Computed values

When cubic Sc2Fe2O7 (Fd-3m, cubic) is calculated with r²SCAN+U, the first moment of the normalized phonon density of states is 336 cm^-1, the Debye temperature from the first moment of the phonon density of states is 644 K, the largest phonon DOS gap is 0 cm^-1, the zero-point energy correction is 62.4 meV per atom and the heat capacity per unit mass at constant volume and 298 K is 0.690 J/g·K. When hexagonal SnCuDy3Se7 (P63, hexagonal) is calculated with DFT (r2SCAN), the Dy phonon band center is 90 cm^-1, the Cu phonon band center is 133 cm^-1, the Sn phonon band center is 148 cm^-1 and the Se phonon band center is 144 cm^-1. We ran r²SCAN+U on orthorhombic Mn2AcSr3O8 (Amm2, orthorhombic) and found that its Sr phonon band center is 144 cm^-1, its Mn phonon band center is 316 cm^-1, its Ac phonon band center is 108 cm^-1 and its O phonon band center is 350 cm^-1. When LaAuO (P4/nmm) is calculated with DFT (r2SCAN), the La phonon band center is 135 cm^-1, the Au phonon band center is 47 cm^-1 and the O phonon band center is 368 cm^-1. We ran DFT (r2SCAN) on Cu4FeGe2S7 (C2) and found that its Cu phonon band center is 120 cm^-1, its Fe phonon band center is 177 cm^-1, its Ge phonon band center is 196 cm^-1 and its S phonon band center is 274 cm^-1. We ran r²SCAN+rVV10 on Mg2Ga2Se5 (P-3m1) and found that its Mg phonon band center is 226 cm^-1, its Ga phonon band center is 174 cm^-1 and its Se phonon band center is 144 cm^-1. When SrZrTeO6 (P312) is calculated with DFT (r2SCAN), the Sr phonon band center is 123 cm^-1, the Zr phonon band center is 221 cm^-1, the Te phonon band center is 252 cm^-1 and the O phonon band center is 447 cm^-1. We ran r²SCAN+U on monoclinic MnSrSi2O6 (C2/c, monoclinic) and found that its Sr phonon band center is 138 cm^-1, its Mn phonon band center is 196 cm^-1, its Si phonon band center is 579 cm^-1 and its O phonon band center is 491 cm^-1. When MgSe2 (Pnnm) is calculated with DFT (r2SCAN), the Mg phonon band center is 220 cm^-1 and the Se phonon band center is 142 cm^-1. We ran r²SCAN+U on rhombohedral MoV3O6 (R3, rhombohedral) and found that its V phonon band center is 280 cm^-1, its Mo phonon band center is 220 cm^-1 and its O phonon band center is 438 cm^-1. We ran r²SCAN+U on AgMnF6 (P-1) and found that its Ag phonon band center is 141 cm^-1, its Mn phonon band center is 372 cm^-1 and its F phonon band center is 314 cm^-1. We ran DFT (r2SCAN) on rhombohedral magnesium sulfide (MgS) (R3m, rhombohedral) and found that its Mg phonon band center is 260 cm^-1 and its S phonon band center is 237 cm^-1. When rhombohedral Hf6ON (R-3, rhombohedral) is calculated with DFT (r2SCAN), the Hf phonon band center is 128 cm^-1, the O phonon band center is 415 cm^-1 and the N phonon band center is 512 cm^-1. When triclinic CuLu3O6 (P-1, triclinic) is calculated with DFT (r2SCAN), the Lu phonon band center is 135 cm^-1, the Cu phonon band center is 278 cm^-1 and the O phonon band center is 436 cm^-1. We ran DFT (r2SCAN) on monoclinic vanadium tetraphosphide (VP4) (C2/c, monoclinic) and found that its V phonon band center is 249 cm^-1 and its P phonon band center is 322 cm^-1. When schafarzikite-type zinc antimonite is calculated with DFT (r2SCAN), the Zn phonon band center is 174 cm^-1, the Sb phonon band center is 162 cm^-1 and the O phonon band center is 411 cm^-1. We ran r²SCAN+rVV10 on CaNb2F12 (C2) and found that its Ca phonon band center is 228 cm^-1, its Nb phonon band center is 265 cm^-1 and its F phonon band center is 303 cm^-1. When Magnéli phase tetravanadium heptoxide is calculated with r²SCAN+U, the first moment of the normalized phonon density of states is 386 cm^-1, the Debye temperature from the first moment of the phonon density of states is 740 K, the largest phonon DOS gap is 30 cm^-1, the zero-point energy correction is 71.7 meV per atom and the heat capacity per unit mass at constant volume and 298 K is 0.647 J/g·K. Experimentally, it has a Debye temperature of 729 K. When 4Hc-tantalum diselenide is calculated with r²SCAN+rVV10, the first moment of the normalized phonon density of states is 163 cm^-1, the Debye temperature from the first moment of the phonon density of states is 313 K, the largest phonon DOS gap is 10 cm^-1, the zero-point energy correction is 30.3 meV per atom and the heat capacity per unit mass at constant volume and 298 K is 0.208 J/g·K. Experiment gives TaSe2 (1T, commensurate CDW (star-of-David), triclinic AC stacking, P-1) a Debye temperature of 206 K (single crystal, calorimetric, specific heat). When half-Heusler NiDySb is calculated with DFT (r2SCAN), the Dy phonon band center is 120 cm^-1, the Ni phonon band center is 158 cm^-1 and the Sb phonon band center is 138 cm^-1. We ran r²SCAN+rVV10 on Sr4TeSe3 (P2/c) and found that its Sr phonon band center is 114 cm^-1, its Te phonon band center is 100 cm^-1 and its Se phonon band center is 118 cm^-1. When orthorhombic MnLaBa2Se5 (Cmc21, orthorhombic) is calculated with r²SCAN+rVV10, the Ba phonon band center is 84 cm^-1, the La phonon band center is 105 cm^-1, the Mn phonon band center is 174 cm^-1 and the Se phonon band center is 116 cm^-1. We ran DFT (r2SCAN) on monoclinic Mg2Ge2As3P (C2, monoclinic) and found that its Mg phonon band center is 244 cm^-1, its Ge phonon band center is 189 cm^-1, its As phonon band center is 166 cm^-1 and its P phonon band center is 281 cm^-1. When monoclinic Ba2CaB2O6 (C2/m, monoclinic) is calculated with DFT (r2SCAN), the Ba phonon band center is 102 cm^-1, the Ca phonon band center is 248 cm^-1, the B phonon band center is 884 cm^-1 and the O phonon band center is 442 cm^-1.